Calculated properties

## EuIr2Ti2 [No. 139]
r2SCAN results
speed of sound (shear waves, polycrystal): 1.776 km s⁻¹
elastic-constant Debye temperature TD: 221.1 K

## BaSrZn2Si2 [P-3m1]
HSE06 results
mean atomic volume: 25.6 Å3/atom

## HfN4Se2Zr3 [No. 8]
PBEsol results
mean atomic volume: 14.9 Å3/atom

## Nb3Si2 [No. 127]
rMS-RPBEl results
mean atomic volume: 15.8 Å3/atom

## Ga2IrRu [No. 123]
vdW-DF2 results
remark: doubtful
mean Fermi velocity ⟨vF⟩: 6.262 10⁵ m/s

## Mg2S5Sn3 [No. 166]
r2SCAN results
DOS within ~0.2 eV of EF: 0.046 states/eV per atom

## MgRuGa [I4mm]
PBEsol results
lowest zone-center optical phonon frequency (negative if imaginary): 168.7 cm⁻¹

## Au3TaTe4 [No. 215], keeping the Ag3TaTe4 lattice
CAM-B3LYP results
calculated Eg (direct): 4.392 eV

## InS [No. 225]
HSE06+D3(BJ) results
remark: doubtful: it includes the strain energy of another functional's geometry
heat of formation: -0.53 eV/atom
expt.: InS (Pnnm): formation enthalpy -140.6 kJ/mol, or -0.7286 eV/atom (298 K)

## PdPtRuV [No. 47], keeping the TaRuPtPd lattice
r2SCAN results
lowest zone-center optical phonon frequency (negative if imaginary): -109.1 cm⁻¹

## La2Zn3 [No. 164], keeping the Sr2Zn3 lattice
PBEsol results
intrinsic resistivity at 300 K: 90.5 μΩ-cm

## HfS4Se2Sn2 [No. 164]
BEEF-vdW results
calculated electronic band gap: 0.85 eV

## Ba2BiInS5 [Cmc21]
r²SCAN+rVV10 results
mean atomic volume: 27.2 Å3/atom
expt.: volume 27.36 Å³/atom (293 K, diffraction)

## Al3Fe2Pd [No. 164]
HSE06 results
elastic-constant Debye temperature TD: 624.0 K

## LiGaS2 [P-4m2]
HSE06 results
calculated electronic band gap: 3.43 eV
expt.: LiGaS2 (Pna21): band gap 4.15 eV

## TiPtZn [Cmcm], on the lattice of HfPtZn
PBEsol+DMFT results
largest persistent d-electron local moment in the paramagnet: 0.205 μ_B
largest equal-time local magnetic moment of any d shell: 1.635 μ_B
ratio of the quasiparticle effective mass to the band mass: 1.195

## Au2CaS3SnTe [No. 8]
WC results
calculated electronic band gap: 0.61 eV

## Cu2SiY [No. 194]
PET-MAD-S 1.6 (machine-learned potential) results
lowest zone-center optical phonon frequency (negative if imaginary): 112.8 cm⁻¹

## HfO6ScTa [No. 102]
r2SCAN results
remark: without LO-TO splitting
highest phonon wavenumber at q = 0 (without LO–TO splitting): 836 cm⁻¹

## Al2Cu3Ti [No. 123]
LDA results
net magnetization: 0.06 μB per atom

## Cu2HgPbS4 [I-42m]
WC results
DOS within ~0.2 eV of EF: 0.274 states/eV per atom

## Ta2WRu [Fm-3m]
HSE06 results
mean atomic volume: 16.2 Å3/atom

## BrCs2F5KMo [No. 107]
r2SCAN results
lowest zone-center optical phonon frequency (negative if imaginary): 47.32 cm⁻¹

## CdSc2 [No. 63]
HSE06 results
mean atomic volume: 23.1 Å3/atom

## Cl2FTb [No. 15]
HSE06 results
largest local spin magnetic moment μ_spin: 5.892 μ_B

## HfO4Ti [No. 109], uniaxially strained by +3.6% along [001]
rev-vdW-DF2 results
strain energy per atom: 16.42 meV atom⁻¹
uniaxial tensile stress (negative in compression): 12.54 GPa

## NbS4W2 [No. 12]
WC results
remark: doubtful: it includes the strain energy of another functional's geometry
heat of formation: -0.82 eV/atom

## GeLa2Ni3 [No. 187], (0001)-plane biaxial strain: +1%
MACE-MPA-0 (machine-learned potential) results
strain energy per atom: 1.633 meV atom⁻¹
average in-plane stress (tensile positive): 1.259 GPa

## AlGa3S2Te4 [No. 1]
PBEsol results
ε∞ (isotropic average): 8.795
zero-frequency electronic refractive index (directional average): 2.966

## MgO [Fm-3m]
PBE0 results
calculated electronic band gap: 7.24 eV
expt.: band gap 7.6 eV

## CoPt3 [No. 12], (001)-plane biaxial strain: +3.6%
PET-OMat-S (machine-learned potential) results
mean atomic volume: 15.1 Å3/atom
expt.: unstrained CoPt3 (Pm-3m): volume 14.06 Å³/atom (diffraction)

## CaCu2SiTe4 [No. 121]
r2SCAN results
direction-averaged hole mass mh (harmonic mean): 0.518 mₑ